DFT results

Within HISS, Sb2CrO2S3 (I4/mmm) is found to have a mean atomic volume of 15.7 A^3/atom.
Within r2SCAN, beta-gallium sesquioxide (C2/m) (biaxial ε∥ = +1.5%, (010) plane) is found to have a strain energy of 5.449 meV/atom and a mean in-plane stress (negative in compression) of 5.535 GPa.
Within LDA, rock-salt SnSe (Fm-3m) is found to have a bulk modulus of 64 GPa. When SnSe (Pnma) is measured, the bulk modulus is 31 GPa (isothermal).
Within r2SCAN, InGaAl4P6 (P3m1) is found to have a computed band-gap energy of 1.52 eV.
ordered Ta4Al0.5Ga0.5Ge (P422) ((001) in-plane biaxial strain of +2.4%, no out-of-plane cell relaxation) was studied in PBEsol, where its D(E) averaged from about 0.4 eV below to about 0.4 eV above EF equals 0.629 states/eV per atom, its strain energy equals 27.41 meV/atom and its mean in-plane stress (negative in compression) equals 10.50 GPa.
Mg6NPBi2 (Fm-3m) was studied in r2SCAN, where its mean atomic volume equals 19.9 A^3/atom.
Within DD-RSH-CAM, Rb2ZrCl2Br4 (C2/m) (+1% uniaxial strain along [010]) is found to have a computed smallest direct gap of 5.712 eV.
Ge2Te5 (C2/m) (on the lattice of Sn2Te5) was studied in evGW0@r2SCAN, where its computed smallest direct gap equals 1.117 eV.
Within LDA, ordered Mg0.5Zn1.5Pt (P6/mmm) is found to have a D(E) averaged from about 0.2 eV below to about 0.2 eV above EF of 0.305 states/eV per atom, an arithmetic mean of the Voigt and Reuss shear moduli of 52.66 GPa, a Young's modulus E in the Hill approximation of 141.4 GPa, a C11 of 195.5 GPa, a C12 of 120.5 GPa and a C13 of 104.1 GPa.
Ni3Sn (P63/mmc) (+1.6% biaxial strain in the (0001) plane) was studied in PET-OMAD-S (machine-learned potential), where its strain energy equals 5.602 meV/atom and its mean in-plane stress (negative in compression) equals 4.461 GPa.
Within r2SCAN+D3(BJ)-ATM, NaIrS2 (R-3m) is found to have a mean atomic volume of 17.5 A^3/atom.
BaAg2Ga3 (P6/mmm) (at the lattice parameters of BaAg2Sn3) was studied in r2SCAN+D3(BJ)-ATM, where its D(E) averaged from about 0.2 eV below to about 0.2 eV above EF equals 0.487 states/eV per atom.
Cu2TiSTe2 (C2/m) was studied in HSE06, where its computed smallest direct gap equals 0.762 eV.
Within MGGAC, AlBN2 (P-4m2) (pressure: 7.5 GPa) is found to have a computed smallest direct gap of 4.090 eV.
Within PET-OMAD-S (machine-learned potential), Sr2GaNbO6 (I4/m) (remark: doubtful: the cell is unstable against strain in DFT) is found to have a C44 of 47.08 GPa, a Hill-averaged Poisson ratio of 0.323, a longitudinal acoustic velocity (polycrystalline average) of 6.521 km/s, a speed of sound (shear waves, polycrystal) of 3.336 km/s and an elastic Debye temperature θD of 483.7 K.
VWCN (Pm) was studied in mTASK, where its D(E) averaged from about 0.2 eV below to about 0.2 eV above EF equals 0.092 states/eV per atom.